First-principles data

* MoW₂O₉ (molybdenum tungsten oxide) [Cmmm]: PBE E_form -2.0 eV atom⁻¹
* ZrMoS4 [P-6m2]: optB86b-vdW (remark: doubtful: it includes the strain energy of another functional's geometry) E_form -1.2 eV atom⁻¹
* Hf₂ZrSTe₅ [Cm]: PET-OMat-S (machine-learned potential) (remark: doubtful: it includes the strain energy of another functional's geometry) E_form -1.0 eV atom⁻¹
* Zr2NiPtGe2 [P-4m2]: PET-OMat-S (machine-learned potential) E_form -0.9 eV atom⁻¹
* Zr₂Si (zirconium silicide) [I4/mcm]: LDA (remark: doubtful: it includes the strain energy of another functional's geometry) E_form -0.8 eV atom⁻¹ [lab value: formation enthalpy = -210 kJ/mol (298 K)]
* β-GaS [P63/mmc]: SevenNet-0 (machine-learned potential) (remark: doubtful: it includes the strain energy of another functional's geometry) E_form -0.6 eV atom⁻¹ [lab value: formation enthalpy = -46.4 kcal/mol, or -1.01 eV/atom (298 K, combustion calorimetry)]
* CaGe (calcium germanide) [Cmcm]: PBE (remark: doubtful: it includes the strain energy of another functional's geometry) E_form -0.6 eV atom⁻¹
* InAl₅N₆ (indium aluminum nitride) [Cm]: PBEsol E_form -1.2 eV atom⁻¹
* Bi2Sb2SeTe5 [Pm]: LDA E_form -0.2 eV atom⁻¹
* PbGeO4 [Pmn21]: MACE-MPA-0 (machine-learned potential) E_form -1.3 eV atom⁻¹
* HfTe₂ (hafnium telluride) [P6₃mc], 2D form, 1-layer: LDA (remark: doubtful: it includes the strain energy of another functional's geometry) E_form -0.7 eV atom⁻¹
* Mg₂Sc₂InGaC₄ [I4̄2m]: rSCAN E_form 0.4 eV atom⁻¹
* TiVMo₂S₈ (titanium vanadium molybdenum sulfide) [P1̄]: r²SCAN+rVV10 (remark: doubtful) E_form -1.0 eV atom⁻¹
* B20 CoSi: rSCAN (remark: doubtful: it includes the strain energy of another functional's geometry) E_form -0.5 eV atom⁻¹ [lab value: formation enthalpy = -94.59 kJ/mol (298 K, Knudsen effusion mass spectrometry)]
* Hf₅ZrN₄ (hafnium zirconium nitride) [Pm]: PBE E_form -1.5 eV atom⁻¹
* Cd₃HgSe₄ (cadmium mercury selenide) [Pm]: PET-MAD-S 1.6+D3(BJ) (machine-learned potential) E_form -0.6 eV atom⁻¹
* K8Se3S [Pm-3m]: PET-OMat-S+D3(BJ) (machine-learned potential) E_form -1.1 eV atom⁻¹
* TaTi₂NbO₈ (tantalum titanium niobium oxide) [Pmmm]: PBEsol (remark: doubtful) E_form -2.9 eV atom⁻¹
* Fe-Co-Ni compound Fe₃Co₄Ni [Amm2]: PET-OMat-S (machine-learned potential) E_form 0.0 eV atom⁻¹
* Zr-Ta-Au compound Zr₂TaAu [Ama2]: PET-MAD-S 1.6 (machine-learned potential) E_form -0.2 eV atom⁻¹
* SnSiO₄ [Pc]: SCAN (remark: doubtful: it includes the strain energy of another functional's geometry) E_form -2.2 eV atom⁻¹
* TiPdSi₂ (titanium palladium silicide) [Pmc2₁]: optB88-vdW (remark: doubtful: it includes the strain energy of another functional's geometry) E_form -0.4 eV atom⁻¹
* InGaAs₂ (indium gallium arsenide) [R3m]: PBE+D3(BJ) (remark: doubtful: it includes the strain energy of another functional's geometry) E_form -0.2 eV atom⁻¹
* Ta-V-W compound Ta₂VW₃ [Cmmm]: PET-MAD-S 1.6 (machine-learned potential) E_form -0.1 eV atom⁻¹
* YInGa₂Al₄O₁₂ [R3]: SevenNet-0 (machine-learned potential) E_form -2.5 eV atom⁻¹
* ZrTa₅C₆ (zirconium tantalum carbide) [P3̄m1]: PBE E_form -0.7 eV atom⁻¹
* Ge₆TeS₅, 2D form: LDA E_form -0.2 eV atom⁻¹
* Pd-Zn-Al compound Pd₄ZnAl [Pmn2₁]: PBEsol E_form -0.7 eV atom⁻¹
* ZrMoP (zirconium molybdenum phosphide) [P6̄2m]: PBEsol E_form -1.1 eV atom⁻¹
* Al₃GaPN₃ [P6₃mc]: PBE E_form -0.9 eV atom⁻¹
* Hf2ZrNb2S10 [Cm]: PBE+D3(BJ) E_form -1.4 eV atom⁻¹
* CdZnAs₂S₆ [C2]: PET-OMat-S+D3(BJ) (machine-learned potential) E_form -0.3 eV atom⁻¹